AlN2Sc [P4/mmm], pressure: 3 GPa by sX-LDA => theoretical smallest direct gap 1.552 eV
Mg2Cd3SSe4 [R3m], -0.75% biaxial strain in the (0001) plane by r²SCAN0 => theoretical smallest direct gap 2.961 eV
AgLa2Pt [P4/mmm] by TM => formation energy -0.55 eV/atom
In2TeS [Pmn21], +2% uniaxial strain along [001] by r2SCAN meta-GGA (remark: without LO-TO splitting) => highest zone-center phonon frequency 296 cm-1
AuBa2IO2 [R-3m] by r2SCAN meta-GGA => mean electron effective mass 0.62 m_e
Mo7Ti [P4/mmm] by DFT (PBEsol) => resistivity from phonons at 300 K (in the basal plane) 6.441 μΩ cm, resistivity from phonons at 300 K (along c) 6.799 μΩ cm, electron-phonon coupling constant λ 0.295, electrons' mean free path at 300 K 14.17 nm
Ag3F7Si [Cm], under biaxial strain of +3% in the (100) plane by DFT (PBEsol) => lattice constant a 8.339 Å, lattice constant b 7.291 Å, lattice constant c 5.973 Å, density 5.176 g/cm³, mean distance to the nearest neighbour 1.880 Å, shortest distance from F to its first shell of neighbours 1.685 Å
InPd3 [Immm] by r²SCAN-L => volume 16.4 Å³/atom
LaMg6Zr [P4/mmm] by r²SCAN-L => density of states within about 0.2 eV of the Fermi level 0.573 states/eV per atom
Se6SiSn2 [R-3] by DFT-LDA => theoretical smallest direct gap 0.562 eV
Au2Br4Cs3Rb3 [C2/m] by MACE-MPA-0 (machine-learned potential) => bulk modulus 11 GPa
BeS2Zn [P-4m2] by PET-MAD-S 1.6 (machine-learned potential) => elastic Debye temperature 485.0 K
Li2Se2Sr [P-3m1] by r2SCAN meta-GGA => volume 23.2 Å³/atom
AgIrPt2 [Pmmm] by MACE-MPA-0 (machine-learned potential) => volume 15.7 Å³/atom
InScGaB2N5 [Cm] by r2SCAN meta-GGA => mean distance from the B site to its 4 nearest neighbours 1.656 Å
MgSnO3 [C2/m] by r²SCANh => theoretical smallest direct gap 3.834 eV
CdMgSSe2Sn [Cm] by r2SCAN meta-GGA => formation energy -0.84 eV/atom
CdGeZn [Cmcm] by BEEF-vdW (remark: doubtful: it relaxed to a cell whose proportions differ from the given one's by over 8%) => formation energy 0.16 eV/atom
monoclinic NiP2 [C2/c], under biaxial strain of -1.5% in the (010) plane by GAM (remark: without LO-TO splitting) => highest zone-center phonon frequency 495 cm-1
K4Li4SSeTe2 [I4mm] by HSEsol+SOC => mean electron effective mass 0.29 m_e
Br3H2ISc2 [P3m1] by rVV10 => theoretical smallest direct gap 2.093 eV
InKS2 [R-3m] by DFT (PBEsol) => volume 23.5 Å³/atom; vs measured: InKS2 (C2/c): volume 27.91 Å³/atom (diffraction)
PbClBr [P4/nmm] by r2SCAN meta-GGA => density 5.767 g/cm³, mean distance to the nearest neighbour 3.097 Å, lattice constant a 5.089 Å, lattice constant c 7.173 Å, mean distance from the Pb site to its 8 nearest neighbours 3.114 Å
BaSn2Te3 [P-3m1] by MACE-MPA-0 (machine-learned potential) => shear modulus (Hill average) 18.44 GPa, Young's modulus (Hill average) 46.78 GPa, elastic constant C11 57.79 GPa, elastic constant C12 18.49 GPa, elastic constant C13 25.56 GPa, elastic constant C33 48.40 GPa
LaAg3Si2 [Cmmm] by HSE06 hybrid DFT => density of states within about 0.2 eV of the Fermi level 0.292 states/eV per atom
Ag5Zn [P4/mmm] by mBEEF => theoretical band gap 0.00 eV
AuRu2Y3 [P4/mmm] by HSE06 hybrid DFT => shear modulus (Hill average) 45.91 GPa, Young's modulus (Hill average) 120.5 GPa, elastic constant C11 195.2 GPa, elastic constant C12 47.12 GPa, elastic constant C13 86.19 GPa, elastic constant C33 138.4 GPa
S3Se2TeTi3 [R3] by HSE06+D3(BJ) => density of states within about 0.2 eV of the Fermi level 0.138 states/eV per atom
Cd3MgSe4 [R3m] by HSE06 hybrid DFT => formation energy -0.93 eV/atom
Ba2NiO6Sb [Fm-3m] by PBEsol+DMFT => largest lasting moment of a d shell in the paramagnet 0.713 μB, largest instantaneous moment of a d shell 1.413 μB, mass enhancement of the quasiparticles 2.534
Al2Fe3In [P4/mmm] by r2SCAN meta-GGA (remark: doubtful; without LO-TO splitting) => highest zone-center phonon frequency 396 cm-1
As2Ga3In3P2Sb2 [Cm] by DFT-LDA (remark: doubtful: it includes the strain energy of another functional's geometry) => formation energy -0.17 eV/atom